First-principles data

| Formula | Space group | Case | Method | Cell volume per atom [Å³/atom] | lab value |
|---|---|---|---|---|---|
| Lu3InC | Pm-3m | - | DFT (PBEsol) | 21.0 | - |
| LiLuPdSi (lithium lutetium palladium silicide) | F-43m, cubic | - | SevenNet-0 (machine-learned potential) | 16.1 | - |
| Cd-Zn-Bi compound CdZn2Bi2 | P-3m1, trigonal | - | SevenNet-0 (machine-learned potential) | 26.9 | - |
| SrNiCuSi | P63mc | - | DFT (PBEsol) | 18.6 | - |
| 3C-aluminum nitride | - | - | LAK | 10.5 | AlN (P63mc): volume = 10.43 Å³/atom (diffraction) |
| PdAgAuSe (palladium silver gold selenide) | Amm2, orthorhombic | periodic 1/1 multilayer | DFT (PBEsol) | 17.5 | - |
| calcium peroxide (CaO2) | I4/mmm, tetragonal | - | MACE-MPA-0 (machine-learned potential) | 12.8 | - |
| Co-In-Sn compound CoInSn | P4/nbm, tetragonal | periodic 2/2 multilayer | HISS | 17.8 | - |
| Ti-Co-Ir-Pt compound Ti2Co4IrPt | P4/mmm, tetragonal | periodic 1/1 multilayer | DFT (PBEsol) | 12.1 | - |
| Hf2ZrTaW4Si4 | Aem2, orthorhombic | periodic 2/2 multilayer | DFT (r2SCAN) | 15.9 | - |
| Ta-Ti-Co compound TaTiCo2 | Pmmm, orthorhombic | periodic 3/3 multilayer | EAM (force field) | 14.2 | - |
| Hf-Ti-In-Ga compound HfTiInGa | P4mm, tetragonal | - | HSE12s+SOC | 18.6 | - |
| PbSiGe6C2 | Imm2, orthorhombic | periodic 1/1 multilayer | DFT (r2SCAN) | 18.0 | - |
| LiTlBr4 | C2/m | - | rev-vdW-DF2 | 28.3 | - |
| BaPbBr | R-3m | - | DFT (r2SCAN) | 38.2 | - |
| Ba4Pt2AuZn | P-6m2 | - | DFT (PBEsol) | 37.3 | - |
| Sr3MgSe2S2 | P4mm, tetragonal | periodic 4/4 multilayer | DFT (r2SCAN) | 27.1 | - |
| CsRbZn2SbP | P3m1, trigonal | periodic 1/1 multilayer | PET-OMat-S (machine-learned potential) | 32.4 | - |
| TiPt2Se3S3 | R3 | 1 + 1 superlattice | r2SCAN+D3(BJ) | 20.7 | - |
| Ti-Nb-Mo-Co compound Ti2Nb2MoCo3 | P4mm, tetragonal | periodic 2/2 multilayer | DFT (PBEsol) | 14.0 | - |
| MoWBC2 | Imm2, orthorhombic | periodic 3/3 multilayer | optPBE-vdW | 9.5 | - |
| FeNiGe2 | P6/mmm | 1 + 1 superlattice | PET-OMat-S (machine-learned potential) | 14.4 | - |
| Mo2AlN (molybdenum aluminum nitride) | P-6m2, hexagonal | - | PET-MAD-S 1.6 (machine-learned potential) | 12.6 | - |
| Ti6WIr5 | Cmmm | - | hybrid DFT (HSE06) | 14.8 | - |
| Pb2SeS | P4/nmm, tetragonal | periodic 2/2 multilayer | PET-MAD-S 1.6 (machine-learned potential) | 28.2 | - |
| La-Au-In compound LaAu4In | F-43m, cubic | - | hybrid DFT (HSE06) | 21.2 | - |
| Fe-Ga compound Fe2Ga | P-3m1, trigonal | - | DFT (PBEsol) | 11.9 | - |
| MgIrRuCoC | Pmm2, orthorhombic | periodic 2/2 multilayer | MACE-MPA-0 (machine-learned potential) | 12.5 | - |
| Ti2Pd2SiGe | Pmn21, orthorhombic | - | hybrid DFT (HSE06) | 15.0 | - |
| LiCoIrSi (lithium cobalt iridium silicide) | F-43m, cubic | periodic 1/1 multilayer | DFT (LDA) | 10.8 | - |
| Ti2Ir2SiGe | Pmn21 | - | DFT (PBEsol) | 14.6 | - |
| V5Cu | P4/mmm | - | PET-OMAD-S (machine-learned potential) | 12.8 | - |